We ran mBJ on zinc silicon nitride [R-3m] and found that its reciprocal of the direction-averaged inverse hole effective mass is 0.738 m_0.
We ran DFT-PBEsol on Ga2S3 [R-3c] and found that its reciprocal of the direction-averaged inverse hole effective mass is 0.552 m_0, its Hill shear modulus is 32.02 GPa, its E_VRH is 86.35 GPa, its elastic modulus C11 is 155.9 GPa, its elastic modulus C12 is 83.91 GPa and its elastic modulus C13 is 54.62 GPa.
We ran DFT-PBEsol on LiZnP [F-43m] (at 8 GPa) and found that its reciprocal of the direction-averaged inverse hole effective mass is 0.227 m_0.
When YAlN2 [P3m1] ((0001)-plane biaxial strain: -1.5%) is calculated with DFT-PBEsol, the reciprocal of the direction-averaged inverse hole effective mass is 1.325 m_0, the Hill shear modulus is 38.81 GPa, the E_VRH is 106.9 GPa, the elastic modulus C11 is 211.2 GPa and the elastic modulus C12 is 95.31 GPa.
We ran r2SCAN+D4 on zincblende aluminium phosphide (+2.4% uniaxial deformation along [001], cell otherwise fixed) and found that its reciprocal of the direction-averaged inverse hole effective mass is 0.363 m_0, its E_strain is 5.007 meV atom⁻¹ and its uniaxial normal stress (compression negative) is 3.295 GPa.
When GaAl2PSb2 [Cm] is calculated with DFT-r2SCAN, the reciprocal of the direction-averaged inverse hole effective mass is 0.204 m_0.
We ran DFT-PBE on BeHgS2 [R3m] (+3.6% [0001] uniaxial strain) and found that its reciprocal of the direction-averaged inverse hole effective mass is 0.306 m_0.
We ran DFT-PBEsol on 3C-SiC [F-43m] (-3.6% biaxial strain in the (001) plane) and found that its reciprocal of the direction-averaged inverse hole effective mass is 0.528 m_0, its Hill shear modulus is 191.5 GPa, its E_VRH is 463.4 GPa, its E_strain is 39.38 meV atom⁻¹ and its mean in-plane stress (negative in compression) is -17.60 GPa. In the lab, unstrained SiC (3C, F-43m) shows a hole mass of 0.45 m_e and a Young's modulus of 440 GPa. In the lab, unstrained SiC (zinc blende (3C, beta), F-43m) shows a shear modulus of 192 GPa (quoted earlier experiment).
We ran DFT-PBE on InB3N4 [P-43m] ((001)-plane biaxial strain: +1.5%, cell clamped out of plane) and found that its reciprocal of the direction-averaged inverse hole effective mass is 0.923 m_0, its E_strain is 6.477 meV atom⁻¹ and its mean in-plane stress (negative in compression) is 8.605 GPa.
When 2H-LiNbS2 [P6_3/mmc] is calculated with DFT-PBEsol, the reciprocal of the direction-averaged inverse hole effective mass is 0.582 m_0.
When antifluorite Rb2Se [Fm-3m] (-2.25% biaxial strain in the (001) plane) is calculated with WC (remark: doubtful), the reciprocal of the direction-averaged inverse hole effective mass is 2.233 m_0.
When Al2NP [Pmc21] is calculated with WC, the reciprocal of the direction-averaged inverse hole effective mass is 0.442 m_0.
We ran r2SCAN+D4 on B1 magnesia and found that its reciprocal of the direction-averaged inverse hole effective mass is 0.896 m_0.
We ran DFT-PBE on monoclinic ZrO2 [P21/c] (at 12 GPa) and found that its reciprocal of the direction-averaged inverse hole effective mass is 2.090 m_0.
When rocksalt quicklime is calculated with DFT-PBE, the reciprocal of the direction-averaged inverse hole effective mass is 0.866 m_0.
We ran DFT-PBEsol on ordered Sc0.5In0.5N [P3m1] (remark: doubtful) and found that its reciprocal of the direction-averaged inverse hole effective mass is 0.579 m_0.
We ran r2SCAN+D4 on lanthanum oxychloride [P4/nmm] (at 4.5 GPa) (remark: doubtful) and found that its reciprocal of the direction-averaged inverse hole effective mass is 1.521 m_0.
When B3 beryllium telluride (+1% [111] uniaxial strain) is calculated with PBE+D3(BJ), the reciprocal of the direction-averaged inverse hole effective mass is 0.270 m_0.
We ran DFT (LDA) on sphalerite (zinc sulphide) ((001)-plane biaxial strain: +1.6%) and found that its reciprocal of the direction-averaged inverse hole effective mass is 0.332 m_0, its E_strain is 2.943 meV atom⁻¹ and its mean in-plane stress (negative in compression) is 1.555 GPa. As measured, unstrained ZnS (zincblende, F-43m) has a hole mass of 0.59 m_e (300 K).
We ran DFT-PBE on ScAlGaN3 [P3m1] and found that its reciprocal of the direction-averaged inverse hole effective mass is 0.693 m_0.
When magnesium aluminum oxide spinel [Fd-3m] ((001)-plane biaxial strain: -3%) is calculated with DFT-PBEsol (remark: doubtful), the reciprocal of the direction-averaged inverse hole effective mass is 1.967 m_0.
When wurtzite aluminum nitride ((0001)-plane biaxial strain: +2%, cell clamped out of plane) is calculated with DFT-PBEsol, the reciprocal of the direction-averaged inverse hole effective mass is 0.627 m_0, the E_strain is 12.78 meV atom⁻¹ and the mean in-plane stress (negative in compression) is 9.480 GPa.
We ran DFT-PBEsol on ordered Si0.5Ge0.5 [P-6m2] (remark: doubtful: the gap is so narrow that the bands may be inverted) and found that its reciprocal of the direction-averaged inverse hole effective mass is 0.171 m_0.
When PbCdSe2 [R-3m] is calculated with DFT (LDA) (remark: doubtful: the gap is so narrow that the bands may be inverted), the reciprocal of the direction-averaged inverse hole effective mass is 0.389 m_0.